Calculated properties

Task: estimate the PBEsol result for NbWSnP [Imm2].
Answer: V/N 17.4 Å3/atom

Q: What does PBEsol give for WV2 [Fd-3m]?
A: The V/N is 13.8 Å3/atom.

Task: estimate the SevenNet-0 (machine-learned potential) result for BaAg2SnO4 [I222].
Answer: V/N 17.2 Å3/atom

Q: What does HSE03 give for NbVAu2 [P4/mmm] (-0.75% (110) biaxial strain)?
A: The V/N is 16.2 Å3/atom.

Q: What does LDA give for GeSi2 [I41/amd]?
A: The V/N is 20.7 Å3/atom.

Q: What does optB86b-vdW give for MgPdZn2 [I4/mmm]?
A: The V/N is 14.9 Å3/atom.

Q: What does GFN1-xTB (tight binding) give for InB4N5 [Imm2] (under 4.5 GPa pressure) (remark: doubtful: it relaxed to a cell whose proportions differ from the given one's by over 8%)?
A: The V/N is 7.6 Å3/atom.

Task: estimate the BLYP result for Zr2Zn3Ga [Pmm2].
Answer: V/N 18.0 Å3/atom

Task: estimate the r2SCAN result for Ta5Bi [Cmmm].
Answer: V/N 18.9 Å3/atom

Q: What does r2SCAN give for BiInS3 [P21/m]?
A: The V/N is 25.7 Å3/atom.

Task: estimate the PBEsol result for ordered Ga0.5Al0.5P0.75Sb0.25 [Cmm2].
Answer: V/N 22.2 Å3/atom

Q: What does HSE06 give for ordered Cd0.6Zn0.4S0.2Te0.8 [Cm] (-2.4% (010) biaxial strain)?
A: The V/N is 29.7 Å3/atom.

Q: What does r2SCAN+SOC give for CuGaI4 [I-4] (under 1 GPa pressure)?
A: The V/N is 34.9 Å3/atom.
As measured, CuGaI4 (I-4) at ambient pressure has a volume of 35.91 Å³/atom (diffraction).

Q: What does mBEEF give for ScZrRuRh [F-43m]?
A: The V/N is 16.9 Å3/atom.

Task: estimate the PBEsol result for AgSbSn [Pmc21].
Answer: V/N 23.9 Å3/atom

Task: estimate the HSE06 result for Sr2LaAgF8 [I4/mmm].
Answer: V/N 16.4 Å3/atom